Computed values

Within HSE06, wurtzite-stannite Cu₂HgGeS₄ (space group Pmn2₁) (at 12 GPa) is found to have a computed smallest direct gap of 1.695 eV. Experimentally, Cu2HgGeS4 (high-temperature orthorhombic, Pmn21) at ambient pressure has a band gap of 1.6 eV.
Within GGA-PBEsol, Ga₂Al₂PAs₃ (space group P3m1) (+2% uniaxial strain along [0001], other dimensions held) is found to have a computed smallest direct gap of 0.928 eV.
Within r²SCAN, CaSn₂S₃ (space group P-3m1) is found to have a computed smallest direct gap of 0.685 eV.
Within HSE06, Bi₂AlS₄I (space group C2/m) (+1% biaxial strain in the (001) plane) is found to have a computed smallest direct gap of 2.258 eV and a median energy of the optical transitions of 4.713 eV.
Within HSE06, Ge6SnTe8 (space group R-3) (+0.75% shear strain between [11-20] and [0001]) is found to have a computed smallest direct gap of 0.500 eV.
Within HSE06, Cs₂AuBi (space group Cmcm) (-3% biaxial strain in the (100) plane) is found to have a computed smallest direct gap of 1.480 eV, a hole mass (harmonic mean over directions) of 1.484 m_e, an energy relative to the unstrained cell of 7.684 meV/atom and a mean in-plane stress, positive in tension of -0.930 GPa.
CsRhS₂ (space group R3m) was studied in HSEsol+SOC, where its computed smallest direct gap equals 2.349 eV.
Within GW (G0W0@PBE), c-boron nitride is found to have a computed smallest direct gap of 11.00 eV. In experiments on BN (hexagonal (layered), P63/mmc), the smallest direct gap is 6.42 eV (film, 300 K, photocurrent excitation spectroscopy).